Computed values

tin tantalum niobium oxide Sn₂TaNbO₇ [Cm, #8]
functional: GGA-PBEsol
remark: without LO-TO splitting
highest zone-center phonon: 812 cm⁻¹

silver copper titanium telluride Ag₂Cu₂TiTe₄ [I-42m, #121], +1.5% biaxial strain parallel to (001), zero out-of-plane strain
functional: r²SCAN
lowest optical phonon at the zone centre (negative if imaginary): 44.13 cm⁻¹

cubic HgTe [F-43m, #216], (001)-plane biaxial strain: -1.5%
functional: HSE
energy relative to the unstrained cell: 1.984 meV/atom
mean in-plane stress, positive in tension: -0.646 GPa

orthorhombic CdP₂
functional: r²SCAN+D3(BJ)-ATM
formation energy: -0.19 eV per atom

Nd-Ni-Ga compound Nd₂Ni₂Ga [Immm, #71]
functional: GGA-PBEsol
density: 8.556 g/cm³
mean distance to the nearest neighbour: 2.653 Å
lattice constant a: 4.161 Å
lattice constant b: 5.236 Å
lattice constant c: 8.474 Å
mean distance from the Nd site to its 15 nearest neighbours: 3.174 Å

ordered LaAl₀.₂₅Ga₀.₇₅ [Cm, #8], +2% biaxial strain parallel to (001), zero out-of-plane strain
functional: HSE
density of states within about 0.2 eV of the Fermi level: 0.641 states/eV per atom
energy relative to the unstrained cell: 7.988 meV/atom
mean in-plane stress, positive in tension: 2.179 GPa

tantalum ruthenium silicide TaRu₃Si₂ [P4/mmm, #123]
functional: HISS
density of states within about 0.4 eV of the Fermi level: 0.370 states/eV per atom

Mg2BC2 [I4/mmm]
functional: r²SCAN
bulk modulus: 112 GPa

Mo4V2C3 [P31m]
functional: HSE
elastic constant C33: 514.5 GPa
elastic constant C44: 139.9 GPa
Poisson's ratio (Hill average): 0.254
longitudinal speed of sound in a polycrystal: 7.893 km/s
transverse speed of sound in a polycrystal: 4.532 km/s
elastic Debye temperature: 660.4 K

infinite-layer SrCuO2 [P4/mmm], +4.5% shear strain between [110] and [001]
functional: HSE
remark: without LO-TO splitting
highest zone-center phonon: 510 cm⁻¹
lab value: unstrained SrCuO2 (Cmcm): highest zone-centre phonon 580 cm⁻¹ (single crystal, polarized far-infrared reflectivity fit)

scandium ruthenium cobalt carbide ScRuCo₂C [P4/mmm, #123]
functional: PET-OMat-S (machine-learned potential)
remark: without LO-TO splitting
highest zone-center phonon: 545 cm⁻¹

ordered Al₀.₈Ga₀.₂As [Imm2, #44]
functional: r²SCAN
remark: without LO-TO splitting
highest zone-center phonon: 370 cm⁻¹